1. SrWS4 (space group I41/a): vdW-DF2 mean electron effective mass 0.86 m_e
2. SnSTe (space group P63mc): r²SCAN+rVV10 (remark: without LO-TO splitting) highest zone-center phonon frequency 286 cm-1
3. B35 iron monogermanide, under uniaxial strain of -1.2% in the [1-100] direction: r2SCAN meta-GGA lattice constant a 4.947 Å, lattice constant c 4.116 Å, density 7.280 g/cm³, mean distance to the nearest neighbour 2.484 Å, shortest distance from Fe to its first shell of neighbours 2.473 Å, longest distance from Fe to its first shell of neighbours 2.510 Å; vs experiment: FeGe (B35 (CoSn-type) kagome, P6/mmm): a = 4.993, c = 4.053 Å (single crystal, 270 K, synchrotron single-crystal XRD)
4. Cd3Zn3S2Se4 (space group P3m1), under uniaxial strain of +0.8% in the [1-100] direction: HSE06 hybrid DFT lattice constant a 4.134 Å, lattice constant c 20.35 Å, density 5.066 g/cm³, mean distance to the nearest neighbour 2.482 Å, shortest distance from Cd to its first shell of neighbours 2.534 Å, longest distance from Cd to its first shell of neighbours 2.657 Å
5. AlB3P4 (space group R3m): PET-MAD-S 1.6 (machine-learned potential) (remark: without LO-TO splitting) highest zone-center phonon frequency 775 cm-1
6. NaBaAgGeSe4 (space group I-4), using the NaBaAgSnSe4 cell parameters: r2SCAN meta-GGA mean distance to the nearest neighbour 2.628 Å, mean distance from the Ge site to its 4 nearest neighbours 2.381 Å
7. CdHg4SeTe4 (space group R3m): DFT (PBEsol) (remark: without LO-TO splitting) highest zone-center phonon frequency 177 cm-1
8. scandium monotelluride (space group P63/mmc), 4.5 GPa: r2SCAN meta-GGA (remark: without LO-TO splitting) highest zone-center phonon frequency 245 cm-1
9. YNi2Ge (space group P63/mmc): r2SCAN meta-GGA formation energy -0.6 eV/atom
10. BaZnCdO3 (space group Imm2): r2SCAN meta-GGA mean electronic relative permittivity 4.602, long-wavelength refractive index (mean over directions) 2.145
11. Na2AlF5 (space group P4/mmm): HSE06 hybrid DFT calculated band gap 8.1 eV
12. Pt2Se2ClF3 (space group P1): DD-r²SCANH calculated band gap 2.8 eV
13. Nb2PtAl3 (space group Cmmm): r2SCAN meta-GGA formation energy -0.6 eV/atom
14. YFClI (space group R3m): HSE06+D3(BJ) (remark: doubtful) hole mass (harmonic mean over directions) 0.618 m_e
15. Ga7P3Bi3Sb (space group R3m): SevenNet-l3i5 (machine-learned potential) shear modulus (Hill average) 19.27 GPa, Young's modulus (Hill average) 51.11 GPa, elastic constant C11 71.77 GPa, elastic constant C12 35.58 GPa, elastic constant C13 34.82 GPa, elastic constant C33 88.86 GPa
16. AuPb (space group P21/m): HSE06 hybrid DFT density of states within about 0.2 eV of the Fermi level 0.365 states/eV per atom